Relaxed structures from a DFT study of interstitial Ni in CdS (P63mc)

They can include metastable forms and reference structures, such as a clean host or a free molecule. Learned potentials proposed many of the starting structures, and made any amorphous part.

A periodic cell (Cd48NiS48, charge +1, atomic moments summing to 0.9 μB), relaxed in r2SCAN+rVV10 with forces of up to 0.20 eV/Å left:
97
Lattice="0 0 13.4722 12.4308 7.1769 0 0 14.3539 0" pbc="T T T"
Ni 0.007 0.015 2.444
S 0.008 2.278 2.493
S 2.092 5.936 2.528
S 6.273 6.013 2.529
S 0 9.504 2.509
S 4.097 9.61 2.532
S 8.233 9.598 2.509
S 10.373 13.09 2.533
S 1.971 13.22 2.49
S 6.181 13.189 2.529
S 4.206 16.781 2.504
S 8.344 16.762 2.528
S 10.471 20.392 2.49
Cd 0.027 4.76 3.372
Cd 4.205 4.815 3.368
Cd 2.077 8.324 3.368
Cd 6.164 8.405 3.369
Cd 4.127 11.992 3.372
Cd 8.247 11.988 3.369
Cd 10.366 15.483 3.369
Cd 6.271 15.579 3.368
Cd 8.323 19.146 3.356
Cd 10.207 8.473 3.508
Cd 0.023 11.778 3.509
Cd 2.245 15.638 3.506
S 0 4.767 5.891
S 4.156 4.784 5.895
S 2.069 8.353 5.897
S 6.201 8.376 5.897
S 4.132 11.963 5.891
S 8.273 11.962 5.897
S 10.358 15.529 5.897
S 6.225 15.554 5.895
S 8.299 19.14 5.88
S 10.338 8.378 5.988
S 2.089 15.555 5.985
S 12.43 19.111 5.989
Cd 2.078 5.962 6.732
Cd 6.225 5.984 6.728
Cd 4.128 9.565 6.733
Cd 10.352 13.139 6.734
Cd 6.207 13.165 6.732
Cd 8.3 16.745 6.728
Cd -0.001 2.404 6.769
Cd 8.237 9.591 6.766
Cd 2.087 13.142 6.772
Cd 12.429 16.683 6.766
Cd 4.189 16.767 6.765
Cd 10.341 20.319 6.773
S -0.001 2.393 9.293
S 2.073 5.967 9.263
S 6.223 5.98 9.26
S 0.001 9.538 9.287
S 4.137 9.567 9.264
S 8.266 9.577 9.288
S 2.08 13.149 9.295
S 10.359 13.145 9.264
S 6.211 13.157 9.263
S 8.295 16.744 9.26
S 4.165 16.753 9.286
S 10.354 20.325 9.296
Cd 0.001 4.792 10.108
Cd 4.152 4.794 10.097
Cd 2.082 8.354 10.101
Cd 6.2 8.366 10.099
Cd 10.343 8.377 10.07
Cd 0.003 11.936 10.067
Cd 4.157 11.95 10.108
Cd 8.281 11.971 10.101
Cd 6.231 15.544 10.096
Cd 10.35 15.532 10.1
Cd 2.087 15.555 10.07
Cd 8.275 19.125 10.106
S 2.087 1.204 12.61
S 4.154 4.79 12.633
S 2.073 8.353 12.637
S 6.199 8.375 12.636
S 10.338 8.376 12.613
S 0.003 11.936 12.61
S 4.145 11.957 12.647
S 8.276 11.966 12.638
S 12.429 11.958 12.647
S 10.357 15.531 12.636
S 6.226 15.55 12.633
S 8.28 19.129 12.647
Cd 0 9.55 13.435
Cd 8.271 9.572 13.435
Cd 12.426 9.551 13.384
Cd 2.063 13.163 13.383
Cd 4.155 16.751 13.43
Cd 10.368 20.328 13.372
Cd 2.079 5.966 13.459
Cd 6.216 5.988 13.461
Cd 4.13 9.563 13.462
Cd 10.351 13.146 13.463
Cd 6.213 13.165 13.46
Cd 8.296 16.734 13.46

A periodic cell (Cd48NiS48, charge +2, atomic moments summing to 1.8 μB), relaxed in r2SCAN+rVV10:
97
Lattice="0 0 13.4722 12.4308 7.1769 0 0 14.3539 0" pbc="T T T"
Cd 6.254 6.003 0.009
Cd 0.007 9.541 0.014
Cd 6.196 13.174 0.015
Cd 0.061 2.416 0.714
S 4.111 2.38 2.476
S 2.05 5.955 2.478
S 6.224 5.981 2.529
S 10.376 6.015 2.49
S 0.01 9.572 2.532
S 4.153 9.57 2.474
S 8.329 9.563 2.49
S 10.397 13.132 2.487
S 2.072 13.2 2.483
S 6.226 13.159 2.533
S 8.296 16.747 2.472
S 0.011 2.394 3.087
Cd 4.141 4.777 3.314
Cd 2.097 8.36 3.306
Cd 6.226 8.391 3.312
Cd 0.012 11.976 3.326
Cd 4.133 11.956 3.306
Cd 8.308 11.961 3.332
Cd 10.352 15.54 3.307
Cd 6.218 15.575 3.305
Cd 8.312 19.13 3.312
Cd 0.01 4.935 3.542
Cd 10.242 8.302 3.525
Cd 2.209 15.477 3.545
S 2.089 8.373 5.848
S 4.146 11.955 5.847
S 10.36 15.548 5.849
S 6.228 15.558 5.848
S 4.153 4.789 5.856
S 6.224 8.38 5.852
S 0.008 11.96 5.866
S 8.292 11.96 5.87
S 8.299 19.132 5.853
S 0.007 4.844 6.064
S 10.323 8.343 6.05
S 2.138 15.52 6.066
Cd 0.014 2.391 6.554
Cd 2.148 6.025 6.746
Cd 6.235 5.988 6.664
Cd 0.008 9.554 6.66
Cd 4.154 9.569 6.678
Cd 8.235 9.6 6.748
Cd 6.208 13.166 6.66
Cd 8.297 16.745 6.684
Cd 10.364 20.256 6.748
Cd 2.083 13.075 6.751
Cd 10.294 13.202 6.752
Cd 4.231 16.793 6.75
S 6.247 5.991 9.211
S 0.013 9.553 9.208
S 4.16 9.573 9.227
S 6.213 13.166 9.209
S 8.304 16.745 9.232
S 0.013 2.397 9.293
S 2.151 6.017 9.286
S 8.251 9.604 9.288
S 2.079 13.093 9.29
S 10.316 13.187 9.291
S 4.215 16.784 9.289
S 10.375 20.276 9.287
Cd 0.021 4.953 9.935
Cd 2.221 15.474 9.928
Cd 10.226 8.291 9.974
Cd 4.214 4.817 10.118
Cd 2.088 8.429 10.089
Cd 6.189 8.351 10.091
Cd 0.007 11.901 10.114
Cd 4.198 11.939 10.093
Cd 8.247 11.991 10.113
Cd 6.273 15.524 10.091
Cd 10.376 15.597 10.096
Cd 8.263 19.113 10.091
Ni 12.428 9.566 11.548
S 1.861 1.322 12.58
S 0.01 4.531 12.584
S 4.178 4.8 12.637
S 8.331 4.825 12.622
S 2.068 8.338 12.621
S 6.275 8.39 12.622
S 10.595 8.508 12.607
S 0.003 11.938 12.635
S 4.119 12 12.624
S 8.273 11.978 12.634
S 10.383 15.505 12.626
S 6.185 15.56 12.622
Cd 4.105 2.405 13.409
Cd 2.075 5.938 13.412
Cd 10.407 6.024 13.428
Cd 4.157 9.573 13.414
Cd 8.352 9.593 13.428
Cd 10.378 13.103 13.424
Cd 2.035 13.192 13.419
Cd 8.299 16.753 13.411

A periodic cell (Cd24NiS24), relaxed in r2SCAN+rVV10 with forces of up to 0.17 eV/Å left:
49
Lattice="8.2872 0 -6.7361 -4.1436 7.1769 -6.7361 4.1436 7.1769 6.7361" pbc="T T T"
Ni 4.181 7.174 -10.93
Cd 4.163 4.693 -9.976
S 4.127 4.754 -7.474
S 2.051 8.39 -7.473
S 6.241 8.368 -7.475
Cd 2.049 5.978 -6.709
Cd 6.212 5.957 -6.702
Cd 4.154 9.572 -6.708
S -2.155 6.041 -4.265
S 6.337 13.23 -4.261
S 8.289 2.285 -4.246
S 4.142 2.408 -4.19
S 6.227 5.947 -4.171
S 2.042 6.004 -4.175
S 0.017 9.576 -4.195
S 4.186 9.607 -4.173
S 8.292 9.561 -4.186
Cd 8.305 4.716 -3.372
Cd -0.057 4.824 -3.372
Cd 4.118 4.804 -3.366
Cd 6.227 8.343 -3.366
Cd 2.111 8.404 -3.37
Cd 4.234 12.019 -3.381
Cd 6.145 1.248 -3.24
Cd -1.977 8.428 -3.239
S 2.064 1.208 -0.89
S 10.335 8.362 -0.889
S 0.007 11.936 -0.897
S -0.029 4.761 -0.838
S 4.136 4.785 -0.83
S 8.307 4.768 -0.839
S 2.074 8.367 -0.834
S 6.203 8.36 -0.83
S 4.136 11.983 -0.847
Cd 10.402 5.982 -0.054
Cd 2.035 13.18 -0.055
Cd -0.023 2.344 -0.036
Cd 4.09 2.401 0.01
Cd 2.048 5.967 -0.025
Cd 6.227 5.962 -0.021
Cd 8.285 9.514 0.016
Cd 0.034 9.588 0.021
Cd 4.14 9.584 -0.024
S 2.071 5.947 2.511
S 6.272 5.997 2.514
S 4.122 9.605 2.51
Cd 4.187 4.808 3.313
Cd 2.085 8.344 3.321
Cd 6.194 8.396 3.319

A periodic cell (Cd24NiS24), relaxed in r2SCAN+rVV10 with forces of up to 0.18 eV/Å left:
49
Lattice="8.2872 0 -6.7361 -4.1436 7.1769 -6.7361 4.1436 7.1769 6.7361" pbc="T T T"
Cd 2.125 8.389 -10.025
S 4.111 4.78 -7.652
S 6.209 8.323 -7.595
S 2.071 8.368 -7.512
Cd 4.205 2.408 -6.795
Cd 6.195 5.902 -6.784
Cd 2.065 5.951 -6.766
Cd 8.263 9.549 -6.772
Cd 4.173 9.526 -6.717
S 4.216 2.43 -4.272
S 8.297 2.425 -4.256
S 6.244 5.911 -4.26
Ni 5.918 3.76 -4.213
S -2.09 5.991 -4.242
S 1.986 6.054 -4.23
S 4.195 9.54 -4.179
S 8.307 9.545 -4.236
S 0.007 9.614 -4.186
S 6.222 13.205 -4.199
Cd 2.142 1.21 -3.355
Cd -0.041 4.782 -3.415
Cd 6.269 8.328 -3.358
Cd -2.062 8.384 -3.399
Cd 2.075 8.431 -3.361
Cd 4.185 11.948 -3.389
Cd 8.276 11.95 -3.442
Cd 8.311 4.774 -3.26
Cd 3.925 4.901 -3.241
S 0.005 4.779 -0.89
S 10.391 8.363 -0.897
S 4.138 11.94 -0.851
S 2.095 1.205 -0.834
S 2.073 8.373 -0.829
S 6.258 8.35 -0.836
S -0.008 11.956 -0.834
S 4.096 4.821 -0.737
S 8.309 4.763 -0.749
Cd -0.002 2.402 -0.05
Cd 4.149 2.411 0.016
Cd 2.003 6 0.05
Cd 6.221 5.968 0.013
Cd 10.378 6.009 0.008
Cd 4.174 9.543 -0.037
Cd 2.072 13.149 -0.036
S 4.218 9.57 2.501
S 2.057 5.978 2.571
S 6.257 5.999 2.551
Cd 2.128 8.39 3.308
Cd 4.164 4.833 3.367

A periodic cell (Cd24NiS24, charge +1, atomic moments summing to 0.9 μB), relaxed in r2SCAN+rVV10:
49
Lattice="8.2872 0 -6.7361 -4.1436 7.1769 -6.7361 4.1436 7.1769 6.7361" pbc="T T T"
Cd 4.154 4.801 -10.086
Ni 6.17 10.744 -7.67
S 4.146 4.852 -7.562
S 2.016 8.338 -7.61
S 6.211 8.487 -7.642
Cd 4.138 2.452 -6.758
Cd 2.008 5.949 -6.763
Cd 6.242 6.004 -6.754
Cd 3.98 9.471 -6.619
S 8.285 2.402 -4.278
S 0.009 9.554 -4.286
S 4.148 2.402 -4.23
S -2.09 5.981 -4.234
S 2.08 5.976 -4.236
S 6.244 6.002 -4.235
S 4.143 9.553 -4.141
S 8.314 9.577 -4.135
S 6.213 13.174 -4.136
Cd 8.327 4.79 -3.467
Cd -2.072 8.393 -3.475
Cd 6.228 1.246 -3.401
Cd 0.003 4.787 -3.434
Cd 4.164 4.798 -3.432
Cd 2.038 8.353 -3.399
Cd 6.236 8.365 -3.364
Cd 4.137 11.957 -3.368
S 2.006 1.148 -0.895
S 8.382 4.728 -0.897
S 0.001 4.829 -0.897
S 4.202 4.755 -0.893
S 2.097 8.341 -0.872
S 10.339 8.417 -0.869
S -0.132 11.883 -0.913
S 6.251 8.357 -0.837
S 4.074 11.931 -0.84
Cd -0.011 2.438 -0.075
Cd 4.076 2.358 -0.083
Cd 2.122 5.939 -0.076
Cd 6.233 5.972 -0.021
Cd 4.164 9.533 -0.03
Cd 2.023 13.14 -0.013
Cd 10.378 6.144 0.12
Cd 0.143 9.498 0.123
S 2.097 5.993 2.457
S 6.233 5.964 2.499
S 4.158 9.572 2.5
Cd 4.146 4.763 3.259
Cd 2.122 8.351 3.34
Cd 6.227 8.367 3.303

A periodic cell (Cd24NiS24, charge +2, net moment 2 μB), relaxed in HSE06 with forces of up to 0.12 eV/Å left:
49
Lattice="8.2872 0 -6.7361 -4.1436 7.1769 -6.7361 4.1436 7.1769 6.7361" pbc="T T T"
Ni 4.152 7.182 -11.511
S 4.139 4.76 -7.516
S 2.048 8.377 -7.518
S 6.228 8.38 -7.521
Cd 2.077 5.983 -6.736
Cd 6.197 5.983 -6.736
Cd 4.139 9.55 -6.74
S 8.291 2.21 -4.267
S -2.225 6.08 -4.265
S 6.39 13.255 -4.266
S 4.074 2.437 -4.228
S 6.205 5.926 -4.218
S 2.032 6.034 -4.219
S 8.3 9.489 -4.228
S 0.082 9.622 -4.229
S 4.216 9.589 -4.222
Cd 0.063 4.757 -3.372
Cd 4.089 4.822 -3.379
Cd 8.292 4.845 -3.372
Cd 6.231 8.311 -3.377
Cd 2.139 8.418 -3.377
Cd 4.097 11.933 -3.374
Cd 6.019 1.315 -3.237
Cd -1.859 8.492 -3.239
Cd 8.296 11.734 -3.235
S 2.053 1.2 -0.853
S 8.247 4.738 -0.87
S -0.025 4.832 -0.87
S 4.123 4.784 -0.857
S 10.352 8.35 -0.853
S 2.077 8.379 -0.855
S 6.214 8.353 -0.855
S 4.194 11.946 -0.871
S 0.012 11.965 -0.853
Cd -0.023 2.453 -0.157
Cd 10.306 5.926 -0.152
Cd 2.134 13.132 -0.155
Cd 4.102 2.415 -0.018
Cd 2.078 5.997 -0.038
Cd 6.184 5.974 -0.039
Cd 4.152 9.541 -0.037
Cd 8.275 9.518 -0.018
Cd 0.036 9.581 -0.018
S 2.089 5.918 2.502
S 6.273 6.027 2.501
S 4.09 9.593 2.503
Cd 4.212 4.826 3.342
Cd 2.08 8.304 3.341
Cd 6.164 8.411 3.341

A periodic cell (Cd24NiS24, charge +1, net moment 1 μB), relaxed in HSE06:
49
Lattice="8.2872 0 -6.7361 -4.1436 7.1769 -6.7361 4.1436 7.1769 6.7361" pbc="T T T"
Ni 4.18 7.203 -11.069
S 4.124 4.766 -7.521
S 2.06 8.381 -7.522
S 6.229 8.367 -7.523
Cd 2.054 5.98 -6.722
Cd 6.209 5.961 -6.735
Cd 4.149 9.572 -6.738
S 8.293 2.303 -4.259
S -2.149 6.033 -4.265
S 6.321 13.216 -4.27
S 4.108 2.429 -4.236
S 6.211 5.945 -4.208
S 2.024 6.01 -4.197
S 8.301 9.524 -4.239
S 0.063 9.605 -4.242
S 4.198 9.604 -4.21
Cd -0.017 4.768 -3.382
Cd 4.1 4.815 -3.388
Cd 8.29 4.782 -3.386
Cd 6.234 8.337 -3.395
Cd 2.127 8.409 -3.393
Cd 4.163 11.984 -3.38
Cd 6.061 1.266 -3.264
Cd -1.897 8.47 -3.261
Cd 8.277 11.796 -3.262
S 2.061 1.203 -0.9
S -0.031 4.776 -0.864
S 4.133 4.783 -0.861
S 8.29 4.761 -0.867
S 2.071 8.368 -0.865
S 6.211 8.364 -0.867
S 10.341 8.355 -0.903
S 0.009 11.952 -0.908
S 4.154 11.973 -0.864
Cd -0.024 2.371 -0.097
Cd 2.054 5.973 -0.062
Cd 6.213 5.97 -0.062
Cd 10.37 5.964 -0.103
Cd 4.142 9.565 -0.063
Cd 2.064 13.164 -0.103
Cd 4.098 2.403 -0.034
Cd 8.286 9.52 -0.029
Cd 0.031 9.59 -0.032
S 2.073 5.927 2.478
S 6.275 6.013 2.478
S 4.108 9.586 2.476
Cd 4.201 4.826 3.294
Cd 2.083 8.314 3.3
Cd 6.18 8.403 3.301

A periodic cell (Cd24NiS24), relaxed in HSE06 with forces of up to 0.14 eV/Å left:
49
Lattice="8.2872 0 -6.7361 -4.1436 7.1769 -6.7361 4.1436 7.1769 6.7361" pbc="T T T"
Cd 4.133 4.835 -10.119
Cd 6.216 8.446 -10.066
Cd 2.121 8.431 -10.013
Ni 4.254 10.286 -9.092
S 4.106 4.716 -7.581
S 2.022 8.281 -7.485
S 6.2 8.354 -7.53
Cd 6.16 5.951 -6.819
Cd 2.045 5.889 -6.696
Cd -2.081 5.958 -6.694
Cd -0.041 9.516 -6.725
Cd 8.268 9.548 -6.732
Cd 6.211 13.083 -6.737
Cd 4.088 9.472 -6.589
S 8.29 2.346 -4.324
S 6.11 6.107 -4.287
S 4.172 2.369 -4.203
S -2.063 6.026 -4.165
S 2.098 5.976 -4.167
S 0.013 9.581 -4.197
S 8.298 9.611 -4.198
S 6.212 13.209 -4.2
S 4.138 9.623 -4.114
Cd 8.292 5.109 -3.722
Cd 4.174 4.745 -3.387
Cd 0.003 4.818 -3.373
Cd 2.069 8.376 -3.375
Cd 0.011 11.963 -3.364
Cd 6.231 8.448 -3.34
Cd 4.154 12.039 -3.346
S 2.062 1.146 -0.875
S 4.151 4.714 -0.861
S 8.317 4.694 -0.903
S 10.336 8.305 -0.868
S -0.007 4.774 -0.825
S 6.218 8.303 -0.815
S 2.056 8.375 -0.845
S 0.014 11.939 -0.833
S 4.114 11.922 -0.813
Cd -0.019 2.349 -0.161
Cd 6.24 5.872 -0.055
Cd 2.11 5.974 -0.102
Cd 4.145 9.521 -0.014
Cd 8.291 9.506 0.002
S 2.199 6.1 2.424
S 6.219 5.971 2.489
S 4.184 9.611 2.527
Cd 2.102 8.447 3.338
Cd 6.234 8.354 3.319

A periodic cell (Cd24NiS24, charge +4), relaxed in HSE06:
49
Lattice="8.2872 0 -6.7361 -4.1436 7.1769 -6.7361 4.1436 7.1769 6.7361" pbc="T T T"
Ni 4.006 7.033 -11.178
S 4.12 4.761 -7.507
S 2.059 8.375 -7.517
S 6.237 8.391 -7.472
Cd 6.197 5.975 -6.755
Cd 2.049 5.977 -6.734
Cd 4.133 9.573 -6.735
S 8.361 1.964 -4.33
S 4.115 2.409 -4.256
S -2.325 6.206 -4.286
S 0.071 9.607 -4.264
S 6.279 13.177 -4.27
S 2.071 6.032 -4.218
S 6.203 5.953 -4.238
S 8.295 9.503 -4.231
S 4.177 9.614 -4.219
Cd 4.125 4.794 -3.397
Cd 6.194 8.346 -3.397
Cd 2.122 8.41 -3.374
Cd 0.238 4.673 -3.28
Cd 8.32 5.133 -3.29
Cd 4.038 11.939 -3.326
Cd 6.054 1.332 -3.223
Cd -1.823 8.533 -3.152
Cd 8.334 11.718 -3.207
S 2.083 1.215 -0.938
S 4.127 4.781 -0.885
S 8.273 4.764 -0.857
S 10.339 8.349 -0.915
S 2.067 8.376 -0.867
S 6.209 8.359 -0.881
S 0.011 11.963 -0.89
S -0.032 4.772 -0.826
S 4.137 11.974 -0.837
Cd -0.007 2.351 -0.165
Cd 2.073 5.989 -0.074
Cd 6.182 5.978 -0.062
Cd 10.358 5.963 -0.146
Cd 4.152 9.557 -0.075
Cd 2.073 13.195 -0.136
Cd 4.102 2.418 -0.049
Cd 8.286 9.507 -0.039
Cd 0.066 9.611 -0.003
S 2.125 5.952 2.457
S 6.246 6.008 2.463
S 4.111 9.608 2.459
Cd 4.197 4.808 3.327
Cd 2.11 8.332 3.297
Cd 6.174 8.386 3.273

A periodic cell (Cd24NiS24, charge +4), relaxed in HSE06 with forces of up to 0.13 eV/Å left:
49
Lattice="8.2872 0 -6.7361 -4.1436 7.1769 -6.7361 4.1436 7.1769 6.7361" pbc="T T T"
Ni 4.147 7.178 -11.536
S 4.141 4.757 -7.521
S 2.053 8.377 -7.522
S 6.239 8.375 -7.523
Cd 2.082 5.985 -6.743
Cd 6.201 5.981 -6.741
Cd 4.147 9.546 -6.745
S 8.283 2.219 -4.256
S -2.219 6.07 -4.259
S 6.371 13.244 -4.257
S 4.055 2.436 -4.227
S 6.206 5.912 -4.216
S 2.029 6.026 -4.219
S 8.295 9.473 -4.23
S 0.083 9.628 -4.226
S 4.211 9.587 -4.218
Cd 0.043 4.77 -3.371
Cd 4.083 4.819 -3.388
Cd 8.297 4.833 -3.373
Cd 6.221 8.298 -3.39
Cd 2.134 8.408 -3.39
Cd 4.109 11.938 -3.378
Cd 6.015 1.308 -3.25
Cd -1.867 8.492 -3.248
Cd 8.292 11.73 -3.248
S 8.247 4.737 -0.869
S -0.014 4.843 -0.868
S 4.131 4.782 -0.86
S 2.08 8.379 -0.862
S 6.215 8.359 -0.862
S 4.197 11.945 -0.871
S 2.049 1.202 -0.849
S 10.362 8.355 -0.848
S 0.012 11.975 -0.85
Cd -0.012 2.473 -0.132
Cd 10.301 5.931 -0.131
Cd 2.143 13.132 -0.133
Cd 4.112 2.406 -0.016
Cd 2.09 5.998 -0.036
Cd 6.196 5.976 -0.039
Cd 8.289 9.526 -0.013
Cd 0.04 9.591 -0.021
Cd 4.154 9.553 -0.034
S 2.087 5.927 2.503
S 6.268 6.027 2.499
S 4.082 9.601 2.5
Cd 4.204 4.832 3.347
Cd 6.145 8.403 3.347
Cd 2.083 8.305 3.351

A periodic cell (Cd24NiS24, charge +1, net moment 1 μB), relaxed in DD-RSH-CAM with forces of up to 0.12 eV/Å left:
49
Lattice="8.2872 0 -6.7361 -4.1436 7.1769 -6.7361 4.1436 7.1769 6.7361" pbc="T T T"
Ni 4.172 7.197 -11.174
S 4.133 4.768 -7.536
S 2.058 8.374 -7.537
S 6.224 8.372 -7.534
Cd 2.06 5.977 -6.736
Cd 6.208 5.969 -6.744
Cd 4.142 9.569 -6.747
S -2.117 6.015 -4.25
S 6.279 13.192 -4.25
S 8.293 2.337 -4.247
S 4.094 2.431 -4.239
S 6.212 5.947 -4.218
S 2.036 6.008 -4.211
S 8.3 9.511 -4.241
S 0.069 9.611 -4.243
S 4.192 9.595 -4.22
Cd 0.003 4.769 -3.382
Cd 4.108 4.815 -3.389
Cd 8.292 4.797 -3.384
Cd 6.225 8.336 -3.395
Cd 2.126 8.401 -3.393
Cd 4.148 11.971 -3.381
Cd 6.064 1.274 -3.286
Cd -1.898 8.469 -3.276
Cd 8.284 11.793 -3.285
S 2.059 1.197 -0.875
S -0.022 4.789 -0.863
S 4.132 4.784 -0.861
S 8.28 4.764 -0.864
S 2.074 8.37 -0.865
S 6.211 8.361 -0.866
S 10.349 8.357 -0.878
S 0.005 11.958 -0.882
S 4.156 11.961 -0.863
Cd -0.019 2.397 -0.088
Cd 2.062 5.979 -0.053
Cd 6.207 5.972 -0.051
Cd 10.352 5.959 -0.087
Cd 4.145 9.56 -0.053
Cd 2.082 13.15 -0.091
Cd 4.108 2.4 -0.038
Cd 8.284 9.529 -0.034
Cd 0.026 9.585 -0.035
S 2.075 5.937 2.489
S 6.265 6.01 2.49
S 4.112 9.586 2.489
Cd 4.193 4.827 3.315
Cd 2.088 8.321 3.32
Cd 6.177 8.396 3.322

A periodic cell (Cd24NiS24), relaxed in DD-RSH-CAM:
49
Lattice="8.2872 0 -6.7361 -4.1436 7.1769 -6.7361 4.1436 7.1769 6.7361" pbc="T T T"
Cd 4.13 4.802 -10.115
Cd 2.048 8.317 -10.091
S 4.107 4.715 -7.585
S 6.16 8.414 -7.613
S 2.102 8.336 -7.54
Cd 6.148 5.997 -6.88
Cd 0.005 9.519 -6.756
Cd 2.067 5.938 -6.712
Cd 8.246 9.548 -6.74
Cd 6.23 13.109 -6.741
Cd 4.125 9.466 -6.471
S 6.073 6.158 -4.354
S 8.283 2.165 -4.329
S 4.163 2.373 -4.207
S -2.044 5.933 -4.182
S 2.107 5.978 -4.181
S 0.015 9.579 -4.226
S 8.289 9.586 -4.208
S 6.195 13.125 -4.205
S 4.122 9.597 -4.017
Cd 8.298 5.207 -3.8
Cd 0.044 4.801 -3.351
Cd 4.204 4.758 -3.405
Cd -2.021 8.339 -3.425
Cd 2.038 8.356 -3.356
Cd -0.016 11.951 -3.355
Cd 6.237 8.444 -3.302
Cd 4.113 12.023 -3.336
Ni 8.323 3.192 -2.355
S 2.082 1.157 -0.856
S 4.156 4.717 -0.883
S 10.348 8.321 -0.874
S -0.009 4.791 -0.805
S 6.215 8.309 -0.787
S 2.043 8.392 -0.834
S 0.008 11.938 -0.831
S 4.138 11.946 -0.804
S 8.289 4.694 -0.691
Cd -0.007 2.361 -0.13
Cd 2.127 5.985 -0.126
Cd 6.192 5.9 0.004
Cd 4.143 9.54 -0.011
Cd 8.298 9.507 0.001
Cd 2.068 13.132 0.021
S 2.246 6.139 2.395
S 6.192 5.979 2.537
S 4.202 9.617 2.527
Cd 6.231 8.362 3.343
Cd 2.115 8.473 3.337

A periodic cell (Cd24NiS24, charge +4), relaxed in DD-RSH-CAM with forces of up to 0.11 eV/Å left:
49
Lattice="8.2872 0 -6.7361 -4.1436 7.1769 -6.7361 4.1436 7.1769 6.7361" pbc="T T T"
Ni 4.129 7.171 -11.328
S 4.148 4.75 -7.53
S 2.062 8.373 -7.527
S 6.24 8.372 -7.523
Cd 2.091 5.98 -6.742
Cd 6.214 5.977 -6.748
Cd 4.152 9.556 -6.742
S 8.285 2.236 -4.266
S -2.206 6.077 -4.25
S 6.344 13.237 -4.259
S 4.033 2.438 -4.242
S 6.197 5.913 -4.229
S 2.032 6.039 -4.221
S 8.283 9.463 -4.245
S 0.092 9.639 -4.235
S 4.206 9.609 -4.221
Cd 0.057 4.776 -3.369
Cd 4.08 4.82 -3.395
Cd 8.292 4.841 -3.378
Cd 6.203 8.299 -3.402
Cd 2.139 8.422 -3.389
Cd 4.107 11.962 -3.375
Cd 8.3 11.708 -3.255
Cd 5.997 1.343 -3.247
Cd -1.849 8.523 -3.24
S 2.053 1.194 -0.859
S 8.252 4.741 -0.878
S -0.013 4.817 -0.87
S 4.131 4.77 -0.871
S 6.214 8.344 -0.875
S 2.087 8.366 -0.864
S 10.355 8.35 -0.871
S 4.2 11.945 -0.865
S 0.019 11.972 -0.85
Cd -0.01 2.441 -0.133
Cd 10.314 5.935 -0.135
Cd 2.144 13.134 -0.119
Cd 4.119 2.4 -0.019
Cd 2.089 5.986 -0.043
Cd 6.198 5.967 -0.036
Cd 8.29 9.517 -0.023
Cd 0.052 9.59 -0.03
Cd 4.165 9.552 -0.042
S 2.083 5.925 2.493
S 6.257 6.031 2.499
S 4.07 9.611 2.492
Cd 2.083 8.3 3.334
Cd 6.128 8.403 3.343
Cd 4.199 4.836 3.356

A periodic cell (Cd24NiS24, charge +4), relaxed in DD-RSH-CAM:
49
Lattice="8.2872 0 -6.7361 -4.1436 7.1769 -6.7361 4.1436 7.1769 6.7361" pbc="T T T"
Ni 4.157 7.179 -12.509
S 4.218 4.712 -7.531
S 1.973 8.344 -7.526
S 6.247 8.466 -7.537
Cd 4.204 2.321 -6.651
Cd 2.181 5.963 -6.729
Cd 6.17 6.085 -6.719
Cd 4.083 9.479 -6.733
Cd -0.093 9.552 -6.655
Cd 8.315 9.675 -6.663
S 8.271 2.16 -4.365
S -2.255 6.103 -4.372
S 6.424 13.252 -4.371
S 6.188 5.913 -4.2
S 2.049 6.036 -4.207
S 4.223 9.548 -4.21
S 4.068 2.39 -4.121
S 8.328 9.502 -4.135
S 0.044 9.638 -4.123
Cd 8.265 4.659 -3.503
Cd -0.083 4.879 -3.507
Cd 4.255 11.966 -3.52
Cd 1.999 1.208 -3.268
Cd 6.129 1.213 -3.3
Cd 4.075 4.789 -3.336
Cd 6.253 8.293 -3.339
Cd 10.379 8.306 -3.267
Cd -1.994 8.428 -3.307
Cd 2.119 8.42 -3.347
Cd 8.3 11.864 -3.304
Cd 0.051 12.019 -3.277
S 8.067 4.638 -0.961
S -0.02 5.056 -0.964
S 4.387 11.839 -0.973
S 4.048 4.757 -0.793
S 6.28 8.32 -0.8
S 2.081 8.476 -0.807
S 1.906 1.127 -0.676
S 10.493 8.282 -0.682
S 0.022 12.147 -0.686
Cd -0.03 2.763 -0.187
Cd 10.057 5.785 -0.184
Cd 2.409 12.996 -0.193
Cd 6.116 5.948 0.044
Cd 2.086 6.098 0.049
Cd 4.223 9.507 0.055
S 2.067 5.931 2.587
S 6.277 6.007 2.582
S 4.097 9.612 2.587

A periodic cell (Cd24NiS24, charge +4, net moment 2 μB), relaxed in DD-RSH-CAM:
49
Lattice="8.2872 0 -6.7361 -4.1436 7.1769 -6.7361 4.1436 7.1769 6.7361" pbc="T T T"
Ni 4.144 7.163 -12.408
S 4.222 4.713 -7.54
S 1.98 8.341 -7.531
S 6.248 8.462 -7.541
Cd 4.19 2.322 -6.666
Cd 2.184 5.958 -6.742
Cd 6.187 6.076 -6.739
Cd 4.084 9.482 -6.74
Cd -0.078 9.556 -6.66
Cd 8.323 9.662 -6.675
S 8.266 2.163 -4.355
S -2.249 6.102 -4.355
S 6.417 13.252 -4.355
S 6.183 5.912 -4.217
S 2.051 6.046 -4.22
S 4.223 9.559 -4.221
S 4.058 2.399 -4.139
S 8.319 9.492 -4.149
S 0.05 9.645 -4.128
Cd 8.257 4.681 -3.495
Cd -0.059 4.877 -3.497
Cd 4.245 11.969 -3.503
Cd 1.995 1.215 -3.271
Cd 6.104 1.231 -3.3
Cd 4.071 4.797 -3.342
Cd 6.239 8.291 -3.348
Cd 10.371 8.306 -3.273
Cd -1.984 8.442 -3.307
Cd 2.127 8.428 -3.35
Cd 8.302 11.842 -3.308
Cd 0.051 12.021 -3.266
S 8.075 4.645 -0.955
S -0.006 5.029 -0.954
S 4.37 11.846 -0.961
S 4.058 4.759 -0.801
S 6.272 8.314 -0.811
S 2.09 8.464 -0.81
S 1.931 1.136 -0.691
S 10.475 8.286 -0.696
S 0.019 12.134 -0.684
Cd -0.024 2.725 -0.184
Cd 10.066 5.799 -0.179
Cd 2.39 13.014 -0.183
Cd 6.12 5.946 0.051
Cd 2.096 6.089 0.051
Cd 4.226 9.508 0.054
S 2.067 5.926 2.587
S 6.274 6.011 2.586
S 4.09 9.614 2.585
